{"compound": "NaBS2", "space_group": "Pmc2_1", "method": "MACE-MPA-0 (machine-learned potential)", "ΔE_f [eV per atom]": -0.67}
{"compound": "La3ScGe3", "space_group": "P-6m2", "method": "SevenNet-l3i5 (machine-learned potential)", "remark": "without LO-TO splitting", "top zone-centre optical mode [cm⁻¹]": 227}
{"compound": "Al3As2P", "space_group": "P3m1", "method": "PBE+D3", "ΔE_f [eV per atom]": -0.54}
{"compound": "CoCr2O4", "space_group": "F-43m", "system": "under biaxial strain of -2.25% in the (111) plane", "method": "r²SCAN", "max. atomic spin moment m_s [Bohr magnetons]": 2.893, "energy difference ΔE with respect to the unstrained lattice [meV/atom]": 12.47, "mean in-plane normal stress in the tension-positive convention [GPa]": -8.459}
{"compound": "ScNbO4", "space_group": "P-4m2", "method": "GGA-PBE", "remark": "doubtful", "effective mass of electrons [m_e]": 0.64}
{"compound": "Co3Fe", "space_group": "C2/m", "system": "under biaxial strain of -1.2% in the (001) plane", "method": "GGA-PBEsol", "remark": "doubtful", "energy difference ΔE with respect to the unstrained lattice [meV/atom]": 3.453}
{"compound": "ordered Si0.5Ge0.5", "space_group": "Ama2", "method": "Tersoff (force field)", "lowest zone-center optical phonon frequency (negative if imaginary) [cm⁻¹]": 125.8}
{"compound": "HfSnS2Se2", "space_group": "P3m1", "system": "under 1 GPa", "method": "MACE-MPA-0+D3(BJ) (machine-learned potential)", "remark": "without LO-TO splitting", "top zone-centre optical mode [cm⁻¹]": 323}
{"compound": "ordered In0.5Ga0.5As0.5Sb0.5", "space_group": "Pmm2", "method": "GGA-PBEsol", "G_VRH [GPa]": 27.62, "isotropic Young's modulus in the Voigt–Reuss–Hill (VRH) scheme [GPa]": 70.57}
{"compound": "ε-TaN", "space_group": "P-62m", "method": "GGA-PBEsol", "average volume per atom [Å3/atom]": 11.2, "measured": "volume 11.34 Å³/atom (diffraction)"}
{"compound": "Ni4AuCuSn2", "space_group": "R-3m", "system": "+4.5% biaxial strain parallel to (0001), zero out-of-plane strain", "method": "GGA-PBEsol", "mean nearest-neighbor separation [Å]": 2.559, "shortest Cu–neighbor distance in the first coordination shell [Å]": 2.539, "longest Cu–X distance (X = first-shell neighbor) [Å]": 2.686}
{"compound": "Cr3MnSi4", "space_group": "R3", "system": "+1.6% biaxial strain parallel to (0001), zero out-of-plane strain", "method": "DFT-LDA", "calculated VBM–CBM gap [eV]": 0.00}